First-principles data

Ni3CoSi8 (space group No. 12) (+1% uniaxial strain along [010]) was studied in DFT-LDA, where its lattice constant a equals 12.49 Å, its lattice constant b equals 3.810 Å, its lattice constant c equals 6.487 Å, its density equals 5.032 g/cm³, its mean distance to the nearest neighbour equals 2.290 Å and its shortest distance from Si to its first shell of neighbours equals 2.277 Å.
ordered PtS0.25Se0.75Te (space group No. 156) (+1% uniaxial strain along [0001]) was studied in PBE+D3(BJ), where its lattice constant a equals 3.891 Å, its lattice constant c equals 19.66 Å, its density equals 10.05 g/cm³, its mean distance to the nearest neighbour equals 2.598 Å, its shortest distance from Se to its first shell of neighbours equals 2.552 Å and its longest distance from Se to its first shell of neighbours equals 2.579 Å.
Within DFT-LDA, ordered Sb2S1.5Te1.5 (space group No. 71) (at 8 GPa) is found to have a lattice constant a of 3.527 Å, a lattice constant b of 5.730 Å, a lattice constant c of 22.64 Å, a density of 7.011 g/cm³, a mean distance to the nearest neighbour of 2.759 Å and a shortest distance from Sb to its first shell of neighbours of 2.690 Å.
Measurements on unstrained TiC (Fm-3m) find a = 4.32 Å. Measurements on unstrained TiC (fcc, Fm-3m) find a density of 4.93 g/cm³. Within DFT (PBEsol), cubic TiC (+2% biaxial strain in the (111) plane) is found to have a lattice constant a of 4.335 Å, a density of 4.887 g/cm³, a mean distance to the nearest neighbour of 2.167 Å, a shortest distance from Ti to its first shell of neighbours of 2.167 Å, a longest distance from Ti to its first shell of neighbours of 2.167 Å and a strain normal to the (111) plane of -1.246 %.
Within PBE+D3(BJ), VReS2Te2 (space group P-6m2) is found to have a lattice constant a of 3.261 Å, a lattice constant c of 12.24 Å, a density of 8.198 g/cm³, a mean distance to the nearest neighbour of 2.536 Å, a shortest distance from V to its first shell of neighbours of 2.364 Å and a longest distance from V to its first shell of neighbours of 2.364 Å.
PbCdSc4 (space group No. 187) was studied in DFT (PBEsol), where its lattice constant a equals 5.010 Å, its lattice constant c equals 6.188 Å, its density equals 6.165 g/cm³, its mean distance to the nearest neighbour equals 2.953 Å, its shortest distance from Pb to its first shell of neighbours equals 2.893 Å and its longest distance from Pb to its first shell of neighbours equals 3.285 Å.
In the lab, Ag2PrSi2 (I4/mmm) shows a = 4.235, c = 10.68 Å (diffraction). Within DFT (PBE), Ag2PrSi2 (space group No. 139) is found to have a lattice constant a of 4.250 Å, a lattice constant c of 10.77 Å, a density of 7.049 g/cm³ and a mean distance to the nearest neighbour of 2.622 Å.
GeSiO4 (space group I-4) (-1% biaxial strain in the (001) plane) was studied in DFT (PBEsol), where its lattice constant a equals 4.924 Å, its lattice constant c equals 7.509 Å, its density equals 3.005 g/cm³, its shortest distance from Si to its first shell of neighbours equals 1.641 Å, its longest distance from Si to its first shell of neighbours equals 1.641 Å and its strain normal to the (001) plane equals 0.700 %.